How well do first-principles methods describe Cu[B(OH)4]Cl (P4/n)?

### Volume
| source | value | notes |
|---|---|---|
| r2SCAN+U | 9.67 Å³/atom | calculated |
| r2SCAN meta-GGA | 9.69 Å³/atom | calculated |
| r2SCAN+rVV10 | 9.45 Å³/atom | calculated |
| experiment | 9.67 Å³/atom | diffraction |

### Lattice constant c
| source | value | notes |
|---|---|---|
| r2SCAN meta-GGA | 5.666 Å | calculated |
| experiment | 5.55 Å | bandylite |
| experiment | 5.58 Å | bandylite |

### Density
| source | value | notes |
|---|---|---|
| r2SCAN+rVV10 | 2.84 g/cm³ | calculated |
| r2SCAN+U | 2.78 g/cm³ | calculated |
| r2SCAN meta-GGA | 2.77 g/cm³ | calculated |
| experiment | 2.81 g/cm³ | bandylite, specific gravity |